Computed values

cubic spinel cadmium chromite / HSE06+D3 / lattice parameter a: 8.541 angstrom; vs lab value: a = 8.567 Å (spinel)
YNiAl (space group P-62m) / BEEF-vdW / lattice parameter a: 6.965 angstrom / c: 3.940 angstrom; vs lab value: a = 7.04, c = 3.84 Å (ZrNiAl type)
In(OH)3 (indium hydroxide) (space group R-3) / revTPSS / lattice parameter a: 11.398 angstrom / c: 6.912 angstrom
alpha-BeCl2 (space group Ibam) / HSE06 / lattice parameter a: 6.051 angstrom / b-axis lattice constant: 11.169 angstrom / c: 5.227 angstrom; vs lab value: a = 5.285, b = 9.807, c = 5.227 Å (diffraction, on the paper's own axes)
Pd2Si (palladium silicide) (space group P-62m) / r²SCAN-L / lattice parameter a: 6.501 angstrom / c: 3.543 angstrom; vs lab value: a = 6.496 Å (Fe2P type (C22), Pd-rich limit)
wurtzite copper hydride / vdW-DF3-opt2 / lattice parameter a: 2.844 angstrom / c: 4.568 angstrom; vs lab value: a = 2.893, c = 4.614 Å (wurtzite)
Na2O2 (space group P-62m) / rev-vdW-DF2 / lattice parameter a: 6.216 angstrom / c: 4.467 angstrom; vs lab value: a = 6.22, c = 4.47 Å (hexagonal)
V2GeC MAX phase / MS2 / lattice parameter a: 2.990 angstrom / c: 11.969 angstrom; vs lab value: a = 3, c = 12.25 Å (MAX phase)